Simulation summary

cerium cobalt boride (CeCo3B2) in #191; optB88-vdW; spin moment per Ce atom: 0.00 μB; spin moment per Co atom: 0.00 μB
pyrophanite (manganese metatitanate) in #148; B3LYP; ΔEf: -2.89 eV per atom [lab value: formation enthalpy -1359 kJ/mol (298 K, Kubaschewski's thermochemical tables)]
hexagonal lanthanum sesquioxide in #164; PBE0; volume: 16.3 Å^3/atom [lab value: La2O3 (Ia-3): volume 18.62 Å³/atom (diffraction)]
BaV2O6·H2O in #19; GGA-PBE; volume: 14.5 Å^3/atom